First-principles data

With DFT (r2SCAN), we obtain for a two-dimensional crystal of NbWS₂Te₂ an a-axis lattice constant of 3.464 Å, a lattice parameter b of 6.008 Å, a mean nearest-neighbor separation of 2.529 Å, a thickness between the outermost atoms of 3.359 Å, a shortest bond length from Nb to its first coordination sphere of 2.440 Å and a maximum first-shell bond length around niobium of 2.801 Å.
With DFT (PBEsol), we obtain for ordered Li₄Si₀.₅Ge₀.₅O₄ [Amm2, No. 38] ([010] axis strained uniaxially by -1.6%) an electron effective mass m* of 0.64 m_0.
With SCAN, we obtain for Ta₂CN [P4/nmm, No. 129] (biaxial ε∥ = +3%, (100) plane) an average DOS within approximately ±0.2 eV of the Fermi level of 0.390 states/eV per atom.
With DFT (LDA), we obtain for GeSi3O8 [C2] (on the lattice of SnSi3O8) a theoretical lowest direct band-gap energy E_dir of 4.837 eV.
With DFT (PBEsol), we obtain for β-tin-type InSb [I4̄m2, No. 119] a cell volume per atom of 26.7 Å3/atom. Experimentally, InSb (F-43m) has a volume of 34.12 Å³/atom (diffraction).
With DFT (PBE), we obtain for titanium palladium germanide (TiPdGe) [P6̄2m, No. 189] (biaxial ε∥ = -1%, (0001) plane) an a-axis lattice constant of 6.583 Å, a cell parameter along the c axis of 3.775 Å, a ρ of 7.980 g/cm^3, a mean nearest-neighbor separation of 2.569 Å, a shortest bond length from Pd to its first coordination sphere of 2.481 Å and a maximum first-shell bond length around palladium of 2.538 Å. Experiment gives unstrained TiPdGe (P-62m) a = 6.603, c = 3.7 Å (X-ray diffraction).
With PET-OMat-S (machine-learned potential), we obtain for a two-dimensional crystal of tantalum molybdenum selenide (TaMoSe₄) (uniaxial strain εyy = -1%, y in-plane and ⊥ shortest lattice vector) an E_strained − E_unstrained of 0.574 meV per atom and a uniaxial membrane stress (negative in compression) of -0.542 N/m.
Calculations on Lu2Pd2Sn [P4/mbm] with DFT (PBEsol) yield an E_form of -0.92 eV/atom.
Calculations on InGaAl4Sb6 [P3m1] with r²SCAN+D3(BJ) (remark: doubtful: it includes the strain energy of another functional's geometry) yield an E_form of -0.21 eV/atom.
Calculations on barium fluoride (BaF₂) [Fm3̄m, No. 225] (cell parameters taken from SrF₂) with GW (G₀W₀@PBEsol) yield a theoretical lowest direct band-gap energy E_dir of 10.59 eV. In the lab, unstrained BaF2 (fluorite, Fm-3m) shows a smallest direct gap of 11.0 eV (single crystal, Γ15-Γ1 interband transition, above exciton peak, reflection spectra).
With DFT (PBE), we obtain for ordered Ta₀.₅Nb₀.₅N [P3m1, No. 156] an average DOS within approximately ±0.4 eV of the Fermi level of 0.195 states/eV per atom.
With DFT (PBE), we obtain for CoAgCu2 [Cmmm] a net magnetic moment μ of 0.38 μB/atom.
Calculations on intermetallic LiAgSn₂ [P3̄m1, No. 164] (under an applied pressure of 2 GPa) with CHGNet 0.3.0 (machine-learned potential) yield a cell volume per atom of 22.0 Å3/atom.
With DFT (LDA), we obtain for Hf₄CP₃ [Pmmm, No. 47] (remark: doubtful: it includes the strain energy of another functional's geometry) an E_form of -1.16 eV/atom.
With DFT (PBEsol), we obtain for HfMoCN [P3m1, No. 156] (biaxial ε∥ = +1.5%, (0001) plane) a cell volume per atom of 10.9 Å3/atom.
With DFT (PBE), we obtain for calcium zinc oxide (CaZnO₂) [P4̄m2, No. 115] an electron effective mass m* of 0.32 m_0.
With DFT (PBEsol), we obtain for ordered Cs₀.₆Rb₀.₄Br₀.₄I₀.₆ [I4/mmm, No. 139] ([001] axis strained uniaxially by +2.4%) a mean transverse normal strain of -0.223 %.
Calculations on intermetallic TiW [Cmmm, No. 65] (biaxial ε∥ = -1%, (001) plane) with WC yield an average DOS within approximately ±0.2 eV of the Fermi level of 1.376 states/eV per atom and an average band velocity magnitude at EF of 4.127 10⁵ m/s.
With PBE+D3(BJ), we obtain for ordered Sn₀.₅Ge₀.₅S₀.₂₅Se₁.₇₅ [Cm, No. 8] an E_form of -0.27 eV/atom.
With MACE-MPA-0 (machine-learned potential), we obtain for titanium tungsten germanide (TiWGe) [P6̄2m, No. 189] (biaxial ε∥ = -0.5%, (112̄0) plane) a cell volume per atom of 15.7 Å3/atom.
Calculations on Au3Cd3AlAs [Pmm2] with SevenNet-0 (machine-learned potential) yield a cell volume per atom of 19.7 Å3/atom.
With DFT (PBE), we obtain for manganese ruthenium platinum nitride (Mn₆RuPtN₂) [P4/mmm, No. 123] (biaxial ε∥ = +0.75%, (001) plane) (remark: doubtful) a net magnetic moment μ of 1.14 μB/atom.
Calculations on HgPNI₂ [Amm2, No. 38] (under an applied pressure of 1 GPa) with DFT (LDA) (remark: doubtful: the k-points may have missed a band edge, or a crossing of bands) yield an electron effective mass m* of 0.74 m_0.
Calculations on niobium sulfide (Nb₂S₅) [Pbam, No. 55] with PET-MAD-S 1.6 (machine-learned potential) yield a cell volume per atom of 27.5 Å3/atom.
Calculations on zincblende HgSe with PBEsol+D3(BJ) yield a Voigt–Reuss–Hill shear modulus of 11.37 GPa, an isotropic Young's modulus in the Voigt–Reuss–Hill (VRH) scheme of 32.05 GPa, a C44 of 17.86 GPa, a transverse elastic wave velocity in the polycrystal of 1.191 km/s and a Debye temperature derived from elastic moduli of 130.9 K. In experiments on it, the shear modulus is 14.8 GPa (isotropic average of measured elastic constants), the C44 is 22 GPa (single crystal, 298 K) and the Debye temperature is 151 K.
Calculations on palladium nickel silicide (PdNiSi₂) [Pmm2, No. 25] with DFT (PBEsol) yield a cell volume per atom of 12.7 Å3/atom.
With DFT (PBE), we obtain for ordered KTa₀.₅Nb₀.₅O₃ [P4mm, No. 99] ([100] axis strained uniaxially by +0.75%) an E_strained − E_unstrained of 0.687 meV per atom and an applied uniaxial stress (σ > 0 for tension) of 2.376 GPa.
Calculations on In₂NP [P4̄m2, No. 115] with MACE-MPA-0 (machine-learned potential) yield a cell volume per atom of 20.5 Å3/atom.
With AM05, we obtain for zirconium nickel phosphide (Zr₂NiP) [P2₁/m, No. 11] (biaxial ε∥ = +2.4%, (001) plane) an average DOS within approximately ±0.2 eV of the Fermi level of 0.805 states/eV per atom.
Calculations on intermetallic GdNi₄Cd₂ [I4/mcm, No. 140] with PBE+U yield an E_form of -0.11 eV/atom.
With PET-OMat-S (machine-learned potential), we obtain for a sheet of MoSSe (+2% uniaxial strain in its plane, at right angles to a shortest lattice vector, other dimensions held) an E_strained − E_unstrained of 3.943 meV per atom and a uniaxial membrane stress (negative in compression) of 2.079 N/m.
Calculations on zirconium vanadium boride (Zr₃VB₄) [Pm, No. 6] (cell parameters taken from Ti₃VB₄) with DFT (PBEsol) yield an average DOS within approximately ±0.2 eV of the Fermi level of 0.582 states/eV per atom.